According to r2SCAN meta-GGA, Mg$_{6}$ZnGa$_{5}$ in Cmmm, no. 65 has a theoretical band gap of 0.00 eV. According to HSE06 hybrid DFT, Ho$_{2}$Te$_{4}$O$_{11}$ in C2/c, no. 15 (remark: 4f levels left out) has a theoretical band gap of 4.63 eV. According to HSE06 hybrid DFT, Er2ZnS4 in Pnma (remark: 4f levels left out) has a theoretical band gap of 3.35 eV. According to r2SCAN meta-GGA, YbNi$_{4}$P$_{2}$ in P4$_{2}$/mnm, no. 136 has a theoretical band gap of 0.00 eV. Measurements on it find a band gap of 0 eV (metallic, no gap). According to HSE06 hybrid DFT, Hf$_{5}$TiC$_{6}$ in C2/m, no. 12 has a theoretical band gap of 0.00 eV. At the r2SCAN meta-GGA level, Y$_{2}$RhPt$_{3}$Al$_{4}$ in P$\bar{4}$m2, no. 115 shows a theoretical band gap of 0.00 eV. According to HSE06 hybrid DFT, BaFeBr4 in I4122 has a theoretical band gap of 3.54 eV. At the r2SCAN meta-GGA level, Ba$_{8}$MgGa$_{2}$ in Imm2, no. 44 shows a theoretical band gap of 0.00 eV. At the r2SCAN meta-GGA level, K$_{5}$(AsO$_{4}$)F$_{2}$ in Amm2, no. 38 shows a theoretical band gap of 4.27 eV. At the HSE06 hybrid DFT level, Cd$_{2}$UOsO$_{8}$ in Cmmm, no. 65 shows a theoretical band gap of 1.39 eV. At the HSE06 hybrid DFT level, BaBi$_{2}$Al$_{2}$O$_{7}$ in R32, no. 155 shows a theoretical band gap of 4.56 eV. According to HSE06 hybrid DFT, Ba$_{4}$ZrN$_{4}$ in P$\bar{1}$, no. 2 has a theoretical band gap of 1.84 eV. At the r2SCAN meta-GGA level, DyNi4P2 in #136 (remark: 4f levels left out) shows a theoretical band gap of 0.00 eV. According to HSE06 hybrid DFT, MgMoO$_{4}$ in I4$_{1}$/amd, no. 141 has a theoretical band gap of 5.18 eV. Measurements on MgMoO4 (C2/m) find a band gap of 4.97 eV (single crystal, optical absorption edge). At the r2SCAN meta-GGA level, Mg$_{2}$Rh$_{4}$AlSi in P4/mmm, no. 123 shows a theoretical band gap of 0.00 eV. According to HSE06 hybrid DFT, Sr3CaRh8 in R3m has a theoretical band gap of 0.00 eV. At the HSE06 hybrid DFT level, Rb$_{2}$KNaH$_{4}$ in Cmcm, no. 63 shows a theoretical band gap of 3.80 eV. According to r2SCAN meta-GGA, CaPd$_{4}$Ga$_{2}$Al in R$\bar{3}$m, no. 166 has a theoretical band gap of 0.00 eV. At the HSE06 hybrid DFT level, 6H-perovskite Ba$_{3}$ZnSb$_{2}$O$_{9}$ shows a theoretical band gap of 4.13 eV. At the r²SCAN+rVV10 level, NiBi$_{3}$ in Pnma, no. 62 shows a theoretical band gap of 0.00 eV. Measurements on it find a band gap of 0 eV (orthorhombic, a metal, no gap). According to r2SCAN meta-GGA, LaNiRhGe$_{2}$ in P4/nmm, no. 129 has a theoretical band gap of 0.00 eV. At the r²SCAN+rVV10 level, K$_{3}$Au$_{3}$As$_{2}$ in R$\bar{3}$m, no. 166 shows a theoretical band gap of 1.07 eV. According to r²SCAN+rVV10, C$_{6}$H$_{12}$Cl$_{4}$Hg$_{2}$N$_{4}$ in Fddd, no. 70 has a theoretical band gap of 2.78 eV. According to HSE06 hybrid DFT, Fr$_{4}$BrCl$_{3}$ in Cmmm, no. 65 has a theoretical band gap of 5.27 eV.